First-principles data

Bi2Te3 (R-3m, no. 166), +1% (0001) biaxial strain by PBE+D3(BJ) -> energy relative to the unstrained structure 1.282 meV atom⁻¹, avg. in-plane stress (+ = tension) 0.611 GPa
Mg2CdZnS4 (P4mm) by PBEsol -> theoretical density 4.161 g cm⁻³, mean nearest-neighbor separation 2.552 angstrom, lattice parameter a 3.686 angstrom, cell parameter along the c axis 10.42 angstrom, average S-site bond length (6 nearest neighbors) 2.606 angstrom
TiSiO4 (F-43m, no. 216) by PBE -> formation enthalpy -2.92 eV atom⁻¹
SnZnO2 (P4mm, no. 99), under 2 GPa by PBE+D3 -> atomic volume 14.8 Å^3/atom
ScSnSbSe4, two-dimensional (2D) nanosheet by WC -> calculated energy gap 0.82 eV
In4GaP5 (Imm2, no. 44), uniaxially strained by -2.4% along [001] by r²SCAN -> lattice parameter a 4.141 angstrom, length of lattice vector b 20.74 angstrom, cell parameter along the c axis 5.676 angstrom, theoretical density 4.660 g cm⁻³, mean nearest-neighbor separation 2.473 angstrom, smallest first-neighbour distance of phosphorus 2.364 angstrom
MgZnSiO4 (I2_12_12_1, no. 24), +3% shear, axes [010] and [100] by PBEsol -> energy relative to the unstrained structure 1.991 meV atom⁻¹, shear stress 1.876 GPa
TaCoNiAl (P4mm, no. 99) by PW91 -> DOS near E_F (about ±0.2 eV) 0.712 states/eV per atom, average band velocity magnitude at E_F 3.325 10⁵ m/s
Mn4NiZn5 (Cmmm) by PBEsol -> DOS near E_F (about ±0.2 eV) 0.604 states/eV per atom, spin polarisation of the electronic states near the Fermi level -51.56 %, largest on-site spin moment 2.715 Bohr magnetons
Pb2ZrTiO6 (Pmm2) by r²SCAN -> atomic volume 13.8 Å^3/atom
TiVGe (Pnma, no. 62) by PBE -> atomic volume 15.2 Å^3/atom
HfZrO4 (I41/a), +3% biaxial strain in the (001) plane by HSE06@PBE -> calculated min. direct gap 5.743 eV
HfZr2CN2 (P3m1, no. 156) by AM05 -> atomic volume 12.0 Å^3/atom
InAl2P3 (I-4m2) by PET-OMAD-S (machine-learned potential) -> Hill-averaged shear modulus G_H 36.14 GPa, isotropic Young's modulus in the Voigt–Reuss–Hill (VRH) scheme 93.68 GPa, elastic stiffness c11 134.6 GPa, elastic stiffness c12 36.42 GPa, elastic stiffness c13 59.98 GPa, elastic stiffness c33 107.2 GPa
Zn2VAsO7 (C2/m, no. 12), C2/m ordering, 100% unlike pairs by PBEsol -> theoretical density 4.651 g cm⁻³, mean nearest-neighbor separation 1.779 angstrom, lattice parameter a 10.67 angstrom, length of lattice vector b 8.710 angstrom, cell parameter along the c axis 6.221 angstrom, β (conventional cell) 114.4 degrees
wurtzite GaAs by SevenNet-l3i5+D3(BJ) (machine-learned potential) -> atomic volume 22.9 Å^3/atom; vs experiment: GaAs (F-43m): volume = 22.59 Å³/atom (diffraction)